Calculations on Fe₇Rh₂Al in P4/mmm with DFT-r2SCAN yield a volume per atom of 12.4 A^3/atom.

With DFT-r2SCAN, we obtain for Hf₂Zr₂Hg₂C₃ in R3̄m a volume per atom of 16.0 A^3/atom.

Calculations on AgRhS2 in R3m with r2SCAN+rVV10 yield a volume per atom of 17.9 A^3/atom.

Calculations on Li₆O₂Te in Pbam with DFT-HSE06 yield a volume per atom of 13.0 A^3/atom.

With DFT-r2SCAN, we obtain for SrNbF₆ in R3̄m a volume per atom of 21.2 A^3/atom.

With r2SCAN+rVV10, we obtain for CsCu3S4 in I-42m a volume per atom of 21.3 A^3/atom.

With DFT-r2SCAN, we obtain for Sc11ThN12 in C2/m a volume per atom of 12.0 A^3/atom.

With r2SCAN+U+rVV10, we obtain for FeGaO₃ in R3̄ a volume per atom of 9.9 A^3/atom.

Calculations on ZnTa₂O₆ in P3̄1m with DFT-r2SCAN yield a volume per atom of 11.5 A^3/atom. In experiments on ZnTa2O6 (Pbcn), the volume is 11.32 Å³/atom (diffraction).

With optB86b-vdW, we obtain for LaHgBi in P4/nmm a volume per atom of 30.9 A^3/atom.

Calculations on Li2LuYO4 in I-4m2 with PBE0 yield a volume per atom of 12.4 A^3/atom.

Calculations on Zr₁₁Ge₅O₃₂ in P4̄ with DFT-r2SCAN yield a volume per atom of 10.9 A^3/atom.

With DFT-r2SCAN, we obtain for Gd₃BiO₆ in R3̄m a volume per atom of 14.6 A^3/atom.

With DFT-r2SCAN, we obtain for MgGa₂N₂ in P3m1 a volume per atom of 12.8 A^3/atom.

Calculations on Zr8O2N7 in R-3m with DFT-r2SCAN yield a volume per atom of 12.2 A^3/atom.

Calculations on CuVO₂(OH)₂ in C2/c with r2SCAN+rVV10 yield a volume per atom of 9.1 A^3/atom.